Calculations on cubic perovskite SrTiO3 (uniaxial [111] strain of +3%) with rSCAN yield a me* of 0.62 m₀. Measurements on SrTiO3 (Pm-3m) find an electron mass of 1.5 mₑ (a cyclotron mass, at a low temperature, by quantum oscillations, on electron-doped single crystals). With DFT (PBEsol), we obtain for C40 CrSi2 (uniaxial [0001] strain of +1.2%) a me* of 0.79 m₀. Measurements on unstrained CrSi2 (C40, P6222) find an electron mass of 12 m_e (density-of-states). Calculations on SiO2 (P6322) (ε_biax = +0.75% in the (11-20) plane) with DFT (r2SCAN) yield a me* of 0.57 m₀. In the lab, SiO2 (amorphous) shows an electron mass of 0.5 m_e (film, tunnelling effective mass, thermally grown thin oxide, Fowler-Nordheim tunnelling). With DFT (PBE), we obtain for Pb3ZrTi2O9 (Pm) (remark: doubtful) a me* of 1.19 m₀. With DFT (r2SCAN), we obtain for HfZrGeO6 (P3m1) a me* of 1.25 m₀. Calculations on zircon-type LuVO4 (I41/amd) with DFT (PBE) yield a me* of 1.16 m₀. With DFT (PBE), we obtain for Ba2Bi2O5 (P21/c) (ε_biax = +2.4% in the (001) plane) a me* of 0.62 m₀. Calculations on Zn3S2Se (I-4m2) (ε_biax = -0.5% in the (001) plane) with DFT (r2SCAN) yield a me* of 0.17 m₀. Calculations on Sr2HfZrO6 (Pmm2) with DFT (LDA) yield a me* of 0.57 m₀. Calculations on Zn2SSe (P-4m2) (-1.5% biaxial strain in the (110) plane) with GLLB-SC yield a me* of 0.15 m₀. Calculations on La2O3 (Pbcn) with LAK yield a me* of 1.67 m₀. With DFT (PBEsol), we obtain for ScGa2AlN4 (Pm) a me* of 0.27 m₀. Calculations on MgZn2O3 (Imm2) (uniaxial [010] strain of +1%) with vdW-DF yield a me* of 0.25 m₀. With SCAN, we obtain for GeSiO4 (P321) (at 3 GPa) a me* of 0.55 m₀. Calculations on PbAs2S4 (Pnma) with DFT (PBE) yield a me* of 0.26 m₀. Calculations on a 2D sheet of WMoTe4 with DFT (PBEsol) (remark: doubtful) yield a me* of 0.50 m₀. With DFT (r2SCAN), we obtain for GeSi2O6 (C222) a me* of 0.54 m₀. With DFT (PBEsol), we obtain for Sc4InN5 (R-3m) a me* of 0.36 m₀. With DFT (LDA), we obtain for Mo2S3Se (P3m1) (+3.6% uniaxial strain along [1-100], other dimensions held) a me* of 0.59 m₀. With DFT (PBEsol), we obtain for gamma-HMnO2 (P21/c) (at 8 GPa) (remark: doubtful: the gap is so narrow that the bands may be inverted) a me* of 1.56 m₀. Calculations on Ruddlesden-Popper Sr2TiO4 (I4/mmm) (biaxially strained by +2% in the (110) plane, cell otherwise fixed) with PW91 (remark: doubtful) yield a me* of 0.63 m₀. Calculations on Cd2ZnSeTe2 (P3m1) (ε_biax = +1.5% in the (0001) plane) with DFT (PBE) yield a me* of 0.07 m₀. Calculations on Mg4Se3Te (P3m1) with DFT (PBEsol) yield a me* of 0.19 m₀. Calculations on InGaAl2Sb4 (P1) (P1 ordered phase, 54% dissimilar pairs) with LAK yield a me* of 0.09 m₀. With DFT (PBE), we obtain for MgSn4O5 (R3m) a me* of 0.54 m₀. With r²SCAN+rVV10, we obtain for 2H-MoTe2 (P63/mmc) (uniaxial ε_[1-100] = +3.6%, ε⊥ = 0) a me* of 0.76 m₀. Calculations on fluorite CdF2 (Fm-3m) (-3% uniaxial strain along [110]) with DFT (r2SCAN) yield a me* of 0.40 m₀. Experimentally, unstrained CdF2 (Fm-3m) has an electron mass of 0.4 m_e. Calculations on Pb2ZrTiO6 (P4/mmm) (12 GPa) with DFT (PBE) (remark: doubtful) yield a me* of 0.74 m₀. Calculations on Hg11Ga4P4Cl16 (C2/m) (+2% uniaxial strain along [001], other dimensions held) with DFT (LDA) yield a me* of 0.39 m₀. Calculations on cubic ZnS (biaxially strained by +2.4% in the (001) plane, cell otherwise fixed) with DFT (PBE) yield a me* of 0.17 m₀. As measured, unstrained ZnS (F-43m) has an electron mass of 0.2 m_e (infrared cyclotron resonance in pulsed fields). Calculations on LaScTe3 (P3m1) (lattice fixed to that of LaAlTe3) with LDA+SOC yield a me* of 2.40 m₀. With DFT (PBE), we obtain for SnO2 (C2221) a me* of 0.49 m₀. As measured, SnO2 (P42/mnm) has an electron mass of 0.3 m_e (density-of-states).